How well do first-principles methods describe Na2SrVO(PO4)2 (Pnma)?

### Volume
| source | value | notes |
|---|---|---|
| experiment | 12.05 Å³/atom | diffraction |
| r2SCAN+U | 12.04 Å³/atom | calculated |